Calculated properties

| Formula | Symmetry | Theory | Average volume per atom [Å³/atom] | experimental value |
|---|---|---|---|---|
| NaAlThO$_{4}$ | I4mm | DFT-r2SCAN | 11.7 | - |
| La$_{8}$I$_{7}$ | P$\bar{6}$m2 | r2SCAN+rVV10 | 34.4 | - |
| BaSiN$_{2}$ | I222 | DFT-HSE06 | 18.8 | BaSiN2 (Cmce): volume = 15.09 Å³/atom (150 K, diffraction) |
| RbLi2P (rubidium lithium phosphide) | Pmmn | LAK | 23.0 | - |
| CsBiFe$_{2}$O$_{5}$ | P2/c | r2SCAN+U | 15.8 | - |
| CaTh$_{3}$O$_{6}$ | R$\bar{3}$m | DFT-r2SCAN | 17.3 | - |
| CuSbSeBr$_{2}$ | Pnma | HSE06+D3 | 23.9 | - |
| V$_{2}$Be$_{3}$Si | R$\bar{3}$m | DFT-r2SCAN | 10.2 | - |